Computed values

r²SCAN gives monoclinic Nb2AsP (Cm, monoclinic) a volume of 17 Å³ per atom.

MS2 gives MgCu2Cd (Fm-3m) a volume of 15 Å³ per atom.

SOGGA gives Ba2OsBiO6 (R-3) (+1.5% uniaxial strain along [1-100]) (remark: not the ground state) a volume of 15 Å³ per atom.

GGA-PBEsol predicts that half-Heusler TiIrAs (at a pressure of 4 GPa) has a volume of 17 Å³ per atom.

PET-MAD-S 1.6+D3(BJ) (machine-learned potential) gives monoclinic Sn3S4Se2 (C2/m, monoclinic) (uniaxially strained by -1.5% along [010]) a volume of 24 Å³ per atom.

GGA-PBEsol predicts that chalcopyrite CuInSe2 (I-42d) (at 1 GPa) has a volume of 24 Å³ per atom. Experimentally, CuInSe2 (I-42d) at ambient pressure has a volume of 24.26 Å³/atom (diffraction).

PET-OMat-S+D3(BJ) (machine-learned potential) predicts that 1T-tin diselenide has a volume of 26 Å³ per atom. When SnSe2 (P-3m1) is measured, the volume is 25.73 Å³/atom (diffraction).

LDA predicts that K2Li2SeTe (P4mm) has a volume of 25 Å³ per atom.

GGA-PBEsol gives trigonal CoCuSn2 (P-3m1, trigonal) a volume of 17 Å³ per atom.

PBEsol0 gives trigonal Pb5CdSe3Te3 (P3m1, trigonal) a volume of 30 Å³ per atom.

PET-OMAD-S (machine-learned potential) predicts that hexagonal sodium hydride (P63/mmc, hexagonal) has a volume of 14 Å³ per atom. When NaH (Fm-3m) is measured, the volume is 14.53 Å³/atom (diffraction).

vdW-DF-C09 predicts that cubic HfRu2Ge (Fm-3m, cubic) has a volume of 15 Å³ per atom.